Calculated properties

1. SnPtSe4, two-dimensional structure, +0.75% in-plane biaxial strain: optB88-vdW computed energy gap 0.88 eV
2. 4H-SiC: GW (G₀W₀@PBE) computed energy gap 3.11 eV; vs observed: band gap = 3.25 eV (4H, indirect)
3. cubic perovskite PbSnO3 [Pm-3m], at 6 GPa: HSE06 (remark: doubtful: the step to a band edge, which was taken from another method's bands, may not hold here) computed energy gap 3.19 eV; vs observed: PbSnO3 (Fd-3m) at ambient pressure: band gap = 2.8 eV (powder, UV-vis diffuse reflectance)
4. Sr2ZrHfO6 [Pmm2]: HSE06@PBE computed energy gap 5.41 eV
5. 2H-WSe2 [P6_3/mmc, No. 194], +3.6% biaxial strain parallel to (0001): LDA computed energy gap 0.67 eV; vs observed: unstrained WSe2 (2H, P63/mmc): band gap = 1.2 eV (bulk, indirect)
6. NbAs2 [C2/m]: HSE06 computed energy gap 0.00 eV; vs observed: band gap = 0 eV (a metal, no gap)
7. ordered W0.25Mo0.75S2 [Pmm2, No. 25], at the lattice parameters of WMo3Se8: rev-vdW-DF2 computed energy gap 0.46 eV
8. β-Si3N4: PBE computed energy gap 4.21 eV; vs observed: Si3N4 (amorphous): band gap = 5.0 eV (stoichiometric)
9. pyrite-type RuSe2: HSEsol computed energy gap 1.08 eV; vs observed: band gap = 0.76 eV (single crystal, optical absorption)
10. HfN [F-43m]: PW91 computed energy gap 0.00 eV; vs observed: HfN (Fm-3m): band gap = 0 eV (a metal, no gap)
11. AlIn2GaN2As2 [P2, No. 3], uniaxial strain ∥ [010]: -1.6%: PBE computed energy gap 0.00 eV
12. alpha-SnO [P4/nmm], +1.5% biaxial strain in the (001) plane, other dimensions held: PBE+D3(BJ) computed energy gap 0.27 eV; vs observed: unstrained SnO (P4/nmm): band gap = 0.7 eV
13. InGaSSe [P3m1, No. 156]: optB86b-vdW computed energy gap 0.63 eV
14. Cu2InGaO4 [C2/m, No. 12], 7.5 GPa: mBJ computed energy gap 1.08 eV
15. Zn6STe5 [Cm, No. 8]: HSE06@PBE computed energy gap 1.57 eV
16. CuO [P4_2/mmc, No. 131], uniaxial strain ∥ [001]: -1.2%: LAK computed energy gap 0.00 eV
17. rock-salt MgS: PBEsol0 computed energy gap 4.35 eV
18. CsNdTi2O6 [P4/mmm]: HSE03 (remark: doubtful: the k-points may have missed a band edge, or a crossing of bands) computed energy gap 2.76 eV
19. Ge3SiO8 [R-3]: PBEsol computed energy gap 1.61 eV
20. ordered Hf0.5Ti0.5O2 [P-42_1m, No. 113], under biaxial strain of +2.4% in the (001) plane, other dimensions fixed: PBE computed energy gap 2.33 eV; vs observed: Hf0.5Ti0.5O2 (orthorhombic, Pbcn): optical gap = 3.42 eV (film, annealed, indirect allowed transition, XPS Hf:Ti 0.38:0.62, optical absorption)
21. PdCuSn8 [C222, No. 21]: r2SCAN+rVV10 computed energy gap 0.00 eV
22. ordered Hf0.5Zr0.5O2 [P2_1/m, No. 11], under biaxial strain of +2.4% in the (010) plane, other dimensions fixed: mBJ computed energy gap 5.23 eV
23. CoCO3 [R-3c]: PBE+U computed energy gap 3.07 eV
24. alpha-LiAlO2, uniaxial strain ∥ [1-100]: +2.4%: LDA computed energy gap 5.78 eV
25. Ga2AlAs3 [I-4m2, No. 119], +1% biaxial strain parallel to (001): PBE computed energy gap 0.50 eV
26. Ba3ZrTi2O9 [Pmm2, No. 25], under uniaxial strain of +2% in the [001] direction, other dimensions fixed: PBEsol computed energy gap 2.14 eV
27. ordered AlAs0.5Sb0.5 [R3m, No. 160]: PBEsol computed energy gap 0.41 eV
28. SrGeMoO6 [P312, No. 149]: GW (G₀W₀@PBE) computed energy gap 3.46 eV
29. CdHgSTe [R3m], +3% biaxial strain in the (0001) plane, other dimensions held: WC computed energy gap 0.00 eV
30. ZnC2S4 [P2_1/c, No. 14], uniaxial strain ∥ [001]: -1.5%: LDA computed energy gap 0.00 eV
31. CaMgFeH6 [F-43m, No. 216]: GW (G₀W₀@PBE) computed energy gap 2.66 eV
32. SnWO5 [I4mm], at 3 GPa: PBEsol computed energy gap 2.23 eV